{"compound": "MgCdS2", "space_group": "P3m1", "system": "-2% uniaxial strain along [1-100]", "method": "r2SCAN meta-GGA", "remark": "without LO-TO splitting", "highest phonon wavenumber at q = 0 (without LO–TO splitting) [cm⁻¹]": 336}
{"compound": "Ag3Sb", "space_group": "No. 59", "system": "(010) in-plane biaxial strain of +1.5%", "method": "PET-OMat-S (machine-learned potential)", "remark": "without LO-TO splitting", "highest phonon wavenumber at q = 0 (without LO–TO splitting) [cm⁻¹]": 137}
{"compound": "Cr3Rb3SeS5", "space_group": "No. 8", "method": "DFT-LDA", "largest on-site spin moment [μB]": 2.946}
{"compound": "SnLaSiSb", "space_group": "No. 47", "method": "HSE06 hybrid DFT", "remark": "doubtful", "D(E) averaged from about 0.4 eV below to about 0.4 eV above E_F [states/eV per atom]": 0.512}
{"compound": "AlGaAs2", "space_group": "No. 156", "system": "(0001) in-plane biaxial strain of +0.5%", "method": "DFT (PBEsol)", "cell volume per atom [Å³ per atom]": 23.0}
{"compound": "TlYS2", "space_group": "No. 166", "system": "at the lattice parameters of YTlSe2", "method": "HISS", "theoretical E_g (direct) [eV]": 3.512}
{"compound": "AgCuGe2N2O2", "space_group": "No. 6", "method": "MACE-MPA-0 (machine-learned potential)", "cell volume per atom [Å³ per atom]": 14.8}
{"compound": "BaInO6I", "space_group": "P312", "method": "DFT (PBEsol)", "Voigt–Reuss–Hill shear modulus [GPa]": 33.86, "Hill-averaged Young's modulus [GPa]": 89.44, "second-order elastic constant C11 [GPa]": 167.5, "second-order elastic constant C12 [GPa]": 91.88, "second-order elastic constant C13 [GPa]": 47.96}
{"compound": "Na2Pb2S3", "space_group": "C2/m", "system": "+1.5% uniaxial strain along [001], other dimensions held", "method": "r2SCAN meta-GGA", "lowest optical-branch frequency at the BZ center (negative for an imaginary mode) [cm⁻¹]": 30.50, "direction-averaged optical dielectric constant": 5.819, "n_avg (long-wavelength limit, mean over directions)": 2.412}
{"compound": "Ti4N", "space_group": "No. 65", "method": "MACE-MPA-0 (machine-learned potential)", "Voigt–Reuss–Hill shear modulus [GPa]": 61.76, "Hill-averaged Young's modulus [GPa]": 162.8, "VRH Poisson's ratio": 0.318, "longitudinal sound velocity v_l (polycrystalline) [km s⁻¹]": 7.027, "v_t (polycrystal) [km s⁻¹]": 3.628, "elastic-constant Debye temperature T_D [K]": 495.4}
{"compound": "AlRh2Cd", "space_group": "No. 225", "method": "RPA@r2SCAN", "E_form [eV atom⁻¹]": -0.56}
{"compound": "MoSiC2", "space_group": "No. 31", "method": "MACE-MPA-0 (machine-learned potential)", "remark": "without LO-TO splitting", "highest phonon wavenumber at q = 0 (without LO–TO splitting) [cm⁻¹]": 648}
{"compound": "Fe2C", "space_group": "I4/mcm", "system": "on the lattice of Fe2B", "method": "r2SCAN+rVV10", "magnetic moment per atom [μ_B/atom]": 1.69, "experiment": "unstrained Fe2C (ε): saturation moment per atom 1.15 μB"}
{"compound": "NbSc2NaO6", "space_group": "No. 146", "method": "r2SCAN meta-GGA", "hole conductivity effective mass (directional harmonic mean) [m0]": 2.505, "ω_max(Γ) of the simulation cell [cm⁻¹]": 711.7}
{"compound": "Al4PAs3", "space_group": "No. 160", "system": "P = 6 GPa", "method": "HSE06 hybrid DFT", "theoretical electronic band gap [eV]": 1.94}
{"compound": "NiYSi", "space_group": "No. 187", "method": "AM05", "D(E) averaged from about 0.2 eV below to about 0.2 eV above E_F [states/eV per atom]": 0.743, "mean Fermi velocity ⟨v_F⟩ [10⁵ m/s]": 4.128}
{"compound": "CuAl2-type NiTa2", "space_group": "No. 140", "system": "(100) in-plane biaxial strain of -1%", "method": "r2SCAN+SOC", "cell volume per atom [Å³ per atom]": 15.3, "experiment": "unstrained NiTa2 (I4/mcm): volume 15.55 Å³/atom (diffraction)"}
{"compound": "MnPtNi4", "space_group": "Cmmm", "method": "HSE06 hybrid DFT", "magnetic moment per atom [μ_B/atom]": 1.33}
{"compound": "NiPt5Fe2", "space_group": "I4/mmm", "method": "r2SCAN+rVV10", "cell volume per atom [Å³ per atom]": 14.0}
{"compound": "La2Lu4CuAg", "space_group": "I4mm", "method": "HSE06 hybrid DFT", "theoretical electronic band gap [eV]": 0.00}
{"compound": "Ru2TbB2", "space_group": "No. 139", "method": "r2SCAN meta-GGA", "cell volume per atom [Å³ per atom]": 14.8}
{"compound": "YCaNaF6", "space_group": "No. 143", "method": "PET-MAD-S 1.6 (machine-learned potential)", "Voigt–Reuss–Hill shear modulus [GPa]": 48.96, "Hill-averaged Young's modulus [GPa]": 123.9, "second-order elastic constant C11 [GPa]": 145.6, "second-order elastic constant C12 [GPa]": 52.81, "second-order elastic constant C13 [GPa]": 59.56, "second-order elastic constant C33 [GPa]": 158.8}
{"compound": "CdLi2Cl2Br2", "space_group": "No. 65", "method": "MS1", "E_form [eV atom⁻¹]": -1.45}
{"compound": "AlZn3Cu4", "space_group": "No. 139", "method": "HSE06 hybrid DFT", "E_form [eV atom⁻¹]": -0.16}